r2SCAN+rVV10, fully quasi-harmonic run on F6 Na1 Rb2 Y1 (I4/m) finished: mean linear thermal expansion coefficient at room temperature within the full quasi-harmonic approximation (r2SCAN) = 36.1 ×10⁻⁶ K⁻¹
r2SCAN+rVV10, fully quasi-harmonic run on Ba(OH)₂·H₂O (Pm) finished: mean linear thermal expansion coefficient at room temperature within the full quasi-harmonic approximation (r2SCAN) = 34.6 ×10⁻⁶ K⁻¹
DFT-r2SCAN run on C15 HoAl₂ finished: mean linear thermal expansion coefficient at room temperature within the full quasi-harmonic approximation (r2SCAN) = 11.0 ×10⁻⁶ K⁻¹, fraction of the positive contribution to thermal expansion canceled by modes with negative Grüneisen parameters at room temperature (r2SCAN) = 0.0 %
DFT-r2SCAN run on ThFe4P12 (Im-3) finished: mean linear thermal expansion coefficient at room temperature within the full quasi-harmonic approximation (r2SCAN) = 7.2 ×10⁻⁶ K⁻¹, fraction of the positive contribution to thermal expansion canceled by modes with negative Grüneisen parameters at room temperature (r2SCAN) = 0.0 %
r2SCAN, fully quasi-harmonic run on C2 Ca1 N1 Na1 (Cm) finished: mean linear thermal expansion coefficient at room temperature within the full quasi-harmonic approximation (r2SCAN) = 16.1 ×10⁻⁶ K⁻¹
r2SCAN, fully quasi-harmonic run on beta-Lu₂Si₂O₇ finished: mean linear thermal expansion coefficient at room temperature within the full quasi-harmonic approximation (r2SCAN) = 2.1 ×10⁻⁶ K⁻¹ [experimental value: linear thermal expansion coefficient 5.4 10⁻⁶/K (polycrystal, 295 to 1523 K, dilatometry up to 1250 °C)]
r2SCAN+rVV10 run on F6 Rb2 Si1 (Fm-3m) finished: mean linear thermal expansion coefficient at room temperature within the full quasi-harmonic approximation (r2SCAN) = 71.0 ×10⁻⁶ K⁻¹, magnitude of negative relative to positive mode contributions to the thermal expansion coefficient at room temperature (r2SCAN) = 0.0 %
r2SCAN+D4 run on Cd1 H2 O2 (Pmn2₁) finished: mean linear thermal expansion coefficient at room temperature within the full quasi-harmonic approximation (r2SCAN) = 17.0 ×10⁻⁶ K⁻¹, magnitude of negative relative to positive mode contributions to the thermal expansion coefficient at room temperature (r2SCAN) = 4 %
r2SCAN, fully quasi-harmonic run on ferruccite (NaBF4) (Cmcm) finished: mean linear thermal expansion coefficient at room temperature within the full quasi-harmonic approximation (r2SCAN) = 84.8 ×10⁻⁶ K⁻¹ [experimental value: linear thermal expansion coefficient 84.3 10⁻⁶/K (293 to 513 K, synchrotron powder XRD)]
r2SCAN+rVV10 run on Be1 F4 Li2 (Fd-3m) finished: mean linear thermal expansion coefficient at room temperature within the full quasi-harmonic approximation (r2SCAN) = 24.4 ×10⁻⁶ K⁻¹, fraction of the positive contribution to thermal expansion canceled by modes with negative Grüneisen parameters at room temperature (r2SCAN) = 0.0 %
r2SCAN, fully quasi-harmonic run on A-type La₂O₃ finished: mean linear thermal expansion coefficient at room temperature within the full quasi-harmonic approximation (r2SCAN) = 14.4 ×10⁻⁶ K⁻¹ [experimental value: linear thermal expansion coefficient 11.9 10⁻⁶/K (298 to 1053 K)]
DFT-r2SCAN run on CaZrN2 (R-3m) finished: mean linear thermal expansion coefficient at room temperature within the full quasi-harmonic approximation (r2SCAN) = 10.1 ×10⁻⁶ K⁻¹, magnitude of negative relative to positive mode contributions to the thermal expansion coefficient at room temperature (r2SCAN) = 0.0 %
r2SCAN, fully quasi-harmonic run on CaWO4 (I41/a) finished: mean linear thermal expansion coefficient at room temperature within the full quasi-harmonic approximation (r2SCAN) = 12.7 ×10⁻⁶ K⁻¹ [experimental value: linear thermal expansion coefficient 14.1 10⁻⁶/K (scheelite, polycrystal, 298 to 1123 K, dilatometry)]
DFT-r2SCAN run on F2 O11 Te4 (C2) finished: mean linear thermal expansion coefficient at room temperature within the full quasi-harmonic approximation (r2SCAN) = 7.6 ×10⁻⁶ K⁻¹, fraction of the positive contribution to thermal expansion canceled by modes with negative Grüneisen parameters at room temperature (r2SCAN) = 0.0 %